First-principles data

* cubic ZnSe, external pressure of 1 GPa: Stillinger-Weber (force field) (remark: without LO-TO splitting) highest zone-center phonon frequency 343 cm-1; vs observed: ZnSe (zinc blende, F-43m) at ambient pressure: highest zone-centre phonon = 205 cm⁻¹ (powder, 300 K, Raman scattering)
* Pd2Zn3 in R-3m: PET-MAD-S 1.6 (machine-learned potential) (remark: without LO-TO splitting) highest zone-center phonon frequency 202 cm-1
* LaTeSe2O in P4/nmm: r²SCAN (remark: without LO-TO splitting) highest zone-center phonon frequency 445 cm-1
* Sc3GaO in Pm-3m: BEEF-vdW (remark: without LO-TO splitting) highest zone-center phonon frequency 501 cm-1
* At2Br in C2: LDA (remark: without LO-TO splitting) highest zone-center phonon frequency 156 cm-1
* TlNbO3 in P4mm: r²SCAN (remark: without LO-TO splitting) highest zone-center phonon frequency 843 cm-1
* Mn in R-3m: HSE06 (remark: without LO-TO splitting) highest zone-center phonon frequency 275 cm-1
* FePd in I41/amd, biaxially strained by +0.5% in the (001) plane: GGA-PBEsol (remark: without LO-TO splitting) highest zone-center phonon frequency 229 cm-1